First-principles data

Within PBEsol, In2Al3PAs4 [Imm2] (+3% biaxial strain in the (001) plane) is found to have a volume of 24.9 Å3/atom.

Within r2SCAN, Ag$_2$Te$_3$ [Fdd2, orthorhombic] (+5.4% shear strain between [001] and [100]) is found to have a strain-induced change in total energy of 5.090 meV/atom and a shear stress σ$_s$ of 0.953 GPa.

LaY2O4 [Cmcm] (on the lattice of LaSc2O4) was studied in r2SCAN, where its calculated E$_g$ equals 0.00 eV.

Lu$_2$Mg$_2$Pt$_3$ [R-3m, rhombohedral] was studied in PET-OMat-S (machine-learned potential) (remark: without LO-TO splitting), where its ω$_{max}$(Γ) equals 284 1/cm.

Mg3Y2LuN3O3 [C2/m] was studied in HSE06, where its volume equals 12.4 Å3/atom.

C$_6$H$_{18}$Cr$_2$N$_{12}$ [R-3, rhombohedral] was studied in rVV10, where its largest local spin magnetic moment μ$_{spin}$ equals 2.664 μB.

CoMn$_5$ [Amm2, orthorhombic] was studied in MEAM (force field), where its polycrystalline shear modulus in the Voigt-Reuss-Hill approximation equals 39.65 GPa, its Hill Young's modulus E$_H$ equals 109.2 GPa, its Poisson's ratio (Hill) equals 0.377, its longitudinal wave speed c$_L$ in a polycrystal equals 5.124 km s⁻¹, its polycrystalline transverse sound velocity equals 2.279 km s⁻¹ and its elastic Debye temperature θ$_D$ equals 333.6 K.

Within MS-PBEl, Be$_2$Mg$_3$Se$_3$Te$_2$ [R3m, rhombohedral] (at 4 GPa) is found to have a calculated E$_g$ of 0.00 eV.

Within TM, BaCuZn$_2$ [Cmcm, orthorhombic] (+1.5% uniaxial strain along [100], other dimensions held) is found to have a calculated E$_g$ of 0.00 eV.

NaO$_6$SbSc$_2$ [R3, rhombohedral] was studied in LDA, where its volume equals 11.7 Å3/atom.

AuBiCs$_2$ [Cmcm, orthorhombic] (+3% biaxial strain in the (100) plane, other dimensions held) was studied in r2SCAN, where its electron band mass equals 0.23 m_e.

manganese monogermanide [P2$_1$3, cubic] (spins parallel) was studied in AM05, where its DOS near E$_F$ (about ±0.2 eV) equals 0.728 states/eV per atom, its degree of spin polarisation around E$_F$ equals 10.44 % and its largest local spin magnetic moment μ$_{spin}$ equals 1.867 μB. In the lab, MnGe (B20 cubic, P213) shows an ordered moment of 1.83 μB (for Mn, 10 K, neutron powder diffraction).

hcp elemental iron (+3.6% shear strain between [11-20] and [1-100]) was studied in r2SCAN, where its nearest-neighbor distance averaged over all atoms equals 2.376 Å, its shortest bond length from Fe to its first coordination sphere equals 2.376 Å and its longest Fe–X distance (X = first-shell neighbor) equals 2.472 Å.

Within PBEsol, GaTaY [P4/nmm, tetragonal] is found to have an E$_f$ of -0.38 eV/atom.

Within TPSS, W2Mo2CrC5 [Amm2] (-4.5% biaxial strain in the (001) plane) is found to have a DOS near E$_F$ (about ±0.2 eV) of 0.195 states/eV per atom.

Within r2SCAN, Ga$_2$O$_7$Si$_2$ [C2/m, monoclinic] (-3.6% uniaxial strain along [001]) is found to have an electron band mass of 0.40 m_e.

Within PBEsol, InSbTe$_2$ [C2/m, monoclinic] (at 4 GPa) is found to have a volume of 28.2 Å3/atom.

Within PBEsol, A15 Mo$_3$Pt (at 5 GPa) is found to have a calculated E$_g$ of 0.00 eV. When Mo3Pt (A15, Pm-3n) at ambient pressure is measured, the band gap is 0 eV (a metal, no gap).

Within WC, Cr$_2$Cu$_3$Ge [P6$_3$/mmc, hexagonal] (remark: not the ground state) is found to have a DOS near E$_F$ (about ±0.4 eV) of 0.771 states/eV per atom, a degree of spin polarisation around E$_F$ of 29.15 % and a largest local spin magnetic moment μ$_{spin}$ of 3.081 μB.

mercury monochloride [I4/mmm, tetragonal] was studied in LDA, where its calculated direct band gap equals 3.153 eV.

dimagnesium iron hexahydride [Fm-3m, cubic] was studied in LDA, where its absorption edge at α = 10 μm⁻¹ equals 3.141 eV, its reflectivity at 589 nm equals 21.57 %, its refractive index at 589 nm equals 2.735, its k at 589 nm equals 0.002, its refractive index at 193 nm equals 2.751 and its k at 193 nm equals 1.378.

InSSe [P2$_1$/c, monoclinic] was studied in HSE06, where its E$_f$ equals -0.46 eV/atom.

Within evGW0@r2SCAN, Co8P8Te5Se3 [P1] is found to have a calculated direct band gap of 1.334 eV.

C$_{10}$H$_{22}$MgN$_4$O$_{16}$P$_4$ [P-1, triclinic] (at 2 GPa) was studied in rVV10 (remark: doubtful), where its electron band mass equals 6.56 m_e.